SCAN0 gives Hg on the Al site (Hg_Al) in BaAlBO3F2 in P-62c, hexagonal (1 out of 6) a theoretical widest gap near the Fermi level of 4.986 eV, a theoretical gap between filled and empty levels of 0.000 eV, a net spin moment of the cell of 1 μB and a largest spin moment on one atom of 0.220 μB. Measurements on undoped BaAlBO3F2 (P-62c) find an optical gap of 7.52 eV (UV absorption edge).
DFT (PBEsol) predicts that the (001) surface of LiFeSi2O6 in C2/c (9.9 Å film) (remark: not the ground state) has a largest spin moment on one atom of 3.656 μB.
r2SCAN+rVV10 predicts that Ni substituting for Fe in FePt3 in P4/mmm (1 in 8) has a substitution energy of 0.92 eV.
DFT (r2SCAN) predicts that a neutral Sb vacancy (4-fold site) in RbMg4Sb3 in P4/mmm (32-atom cell, from the pure elements) has a formation energy of 3.11 eV.
DFT (r2SCAN) predicts that the (10-10) surface of LaScPd2Ga2 in P-3m1 (3.8 Å film) has a mean distance to the nearest neighbour of 2.673 Å, a distance between the film's outermost nuclei of 2.553 Å and a shortest distance between two atoms of 2.493 Å.
BEEF-vdW gives neutral antisite Ni on the Co sublattice (Ni_Co) (next to 11 Co and 1 Ni) in Co8Ni in I4/mmm, tetragonal (supercell of 27 atoms) a density of states within about 0.4 eV of the Fermi level of 1.132 states/eV per atom, a spin polarisation near the Fermi level of -73.58 %, a net spin moment of the cell of 40.44 μB and a largest spin moment on one atom of 1.691 μB.
DFT (PBEsol) predicts that a neutral Co-on-Al antisite (next to 8 Al, 2 Co and 2 Ni) in Co5Ni2Al5 in C2 (36-atom cell, from the pure elements) has a formation energy of -0.52 eV.
HSEsol predicts that the (110) face of α-CV2 (film thickness 7.1 Å) (remark: doubtful: it includes the strain energy of another functional's geometry) has a surface energy of 3.57 J/m2.
BEEF-vdW predicts that Pb on the Ga site (Pb_Ga) in Ta4GaTe4Se4 in F-43m, cubic (1 out of 4) has a density of states within about 0.4 eV of the Fermi level of 0.613 states/eV per atom.
r2SCAN+rVV10 predicts that Ga substituting for Al (site 1 of 2) in MgFeRh4Al2 in P4/mmm (1 in 8) (remark: doubtful: it includes the strain energy of another functional's geometry) has a substitution energy of 0.67 eV.
r2SCAN+SOC gives Bi on the In site (Bi_In) in InTe-II (1 out of 16) (remark: doubtful: it includes the strain energy of another functional's geometry) a substitution energy of 0.64 eV.
BEEF-vdW gives Sb4Te3 in R-3m a formation energy of -0.09 eV/atom.
hybrid DFT (HSE06) predicts that Bi on the Fe site (Bi_Fe) (4-fold site) in Fe3O4 in I41/amd, tetragonal (1 out of 12) has a net spin moment of the cell of 51 μB and a largest spin moment on one atom of 4.027 μB.
DFT (r2SCAN) gives Pb substituting for In in Fr2ScInBr6 in Fm-3m (1 in 4) (remark: doubtful) a substitution energy of 1.20 eV.
DFT (PBEsol) gives ScNiNO in Pmmm, orthorhombic a density of states within about 0.4 eV of the Fermi level of 0.328 states/eV per atom and a largest spin moment on one atom of 1.150 μB.
HLE17 gives a neutral Y-site vacancy (V_Y) in YZr2Ni9 in P4/mmm, tetragonal (supercell of 48 atoms) a net spin moment of the cell of 0.001 μB and a largest spin moment on one atom of 0.000 μB.
MS-B86bl gives neutral H at an interstitial site (H_i) in Ir2NiCu2Al3 in Cmm2, orthorhombic (supercell of 32 atoms) a density of states within about 0.4 eV of the Fermi level of 0.478 states/eV per atom.
HSE12s gives a freestanding sheet of WMo2S5Te in Cm, monoclinic (1-layer slab) a theoretical band gap of 1.94 eV.
PET-OMat-S (machine-learned potential) predicts that a neutral Ta-site vacancy (V_Ta) in TaMo2CN2 in P-6m2, hexagonal (relative to the pure elements, supercell of 24 atoms) has a formation energy of 2.21 eV.
hybrid DFT (HSE06) gives Mo on the Ta site (Mo_Ta) in MAX-phase Ta2GaC (1 out of 16) a substitution energy of 1.01 eV.
DFT (r2SCAN) predicts that SnGe3RuP4 in P1 has a formation energy of -0.20 eV/atom.
DFT (r2SCAN) gives a neutral O vacancy (next to 2 Mo and 1 Nb) in NbMoO4 in I-4m2 (30-atom cell, from the pure elements) a formation energy of 5.25 eV.
DFT (LDA) predicts that the (11-20) surface of CuZnOS in P3m1 (8.3 Å film) has a density of states within about 0.2 eV of the Fermi level of 0.507 states/eV per atom.
hybrid DFT (HSE06) gives Pb on the Ga site (Pb_Ga) (site 3 of 3) in GaAlSb2 in Pmm2, orthorhombic (1 out of 6) a theoretical widest gap near the Fermi level of 0.462 eV and a theoretical gap between filled and empty levels of 0.000 eV.
DFT (r2SCAN) predicts that the (100) face of Nb3WMo6 in P21/m, monoclinic (film thickness 15.0 Å) has a work function of 3.57 eV.
hybrid DFT (HSE06) predicts that a neutral Zr-site vacancy (V_Zr) (6-fold site) in Zr4ZnN3 in P63/mmc, hexagonal (relative to the pure elements, supercell of 48 atoms) (remark: doubtful: it includes the strain energy of another functional's geometry) has a formation energy of 4.13 eV.
rev-vdW-DF2 predicts that a freestanding sheet of Hf2ZrTi2S10 in C2/m, monoclinic (2 layers thick) has a hole mass (harmonic mean over directions) of 0.218 m_e.
hybrid DFT (HSE06) gives a neutral Sn-on-Au antisite in CuAuSn in F-43m (24-atom cell, from the pure elements) (remark: doubtful: it includes the strain energy of another functional's geometry) a formation energy of 0.12 eV.
N12 gives Sr2Al2O5 in Ima2, orthorhombic an electron effective mass of 0.46 m_e.
hybrid DFT (HSE06) predicts that K2I3Br in C2/m, monoclinic has an electron effective mass of 0.67 m_e.
optB86b-vdW gives a neutral O-site vacancy (V_O) (site 4 of 4) in CdSn3O4 in P21/m, monoclinic (relative to the pure elements, supercell of 32 atoms) (remark: doubtful: it includes the strain energy of another functional's geometry) a formation energy of 3.99 eV.
r2SCAN+SOC predicts that the (101) face of V2MoAu in P4/nmm, tetragonal (film thickness 9.0 Å) has a theoretical band gap of 0.00 eV.